Formula	Symmetry	Theory	Heat of formation [eV/atom]	experiment
Ru3ScC	#221	r2SCAN	-0.30	-
(H3O)Mn7FeO16	P1	r²SCAN+U	-1.69	-
Ba2YVO6	Fm-3m	r2SCAN	-3.20	-
In2Ge2O7	#227	r2SCAN	-1.84	-
LiYMg2Cd4Te8	P-3m1	HSEsol	-0.88	-
Pd3B2	#167	r2SCAN	-0.15	-
Sn3Ti2O10	#35	HSE06	-2.26	-
Si31C33	P-43m	HSEsol	-0.25	-
Nb2YN4	#63	r2SCAN	-1.46	-
GeBr4	#14	r²SCAN+rVV10	-0.67	-
hexagonal NbSi2	-	r2SCAN	-0.54	formation enthalpy -138.2 kJ/mol, or -0.4774 eV/atom
HfMgN2	#166	r2SCAN	-1.67	-
InCa2N	#63	PBEsol	-0.76	-
AlGaCdSiAs4	#82	r²SCANh	-0.35	-
SnPd4ScYGe	#123	r2SCAN	-0.83	-
TaTiPbRbS6	#11	r2SCAN	-1.23	-
Sc4O3	#65	PBEsol	-2.64	-
Pt5Pd3Se8	#81	HSE06	-0.49	-
Ga2Ba3N4	#52	r2SCAN	-0.71	-
CdZn2C3N6	#22	r2SCAN	-0.08	-
Ga2Zn4Te5	#141	r²SCAN+rVV10	-0.45	-
BeB2O4	#148	r2SCAN	-2.71	-
Ba2SiSb4	#12	r2SCAN	-0.69	-
Ti4GeB2N2	#187	r2SCAN	-1.34	-
IrRe8W	#38	r2SCAN	-0.03	-
Be4CuO5	#5	r²SCAN+U	-2.47	-
Ti6Sc2Li5C3	#166	PBEsol	-0.36	-
AuCoO2	#166	PBEsol	-0.78	-
Al11Cu5Li16	#217	r2SCAN	-0.20	-
ordered Hf0.5Ti0.5O2	#14	r2SCAN	-3.53	HfTiO4 (orthorhombic alpha-PbO2 type, disordered, Pbcn): formation enthalpy -2034 kJ/mol (powder, 298 K, oxide-melt solution calorimetry with tabulated oxide enthalpies)
LiSbSe2	#227	r²SCAN+rVV10	-0.71	-
Zn2AsN3	#44	r2SCAN	-0.06	-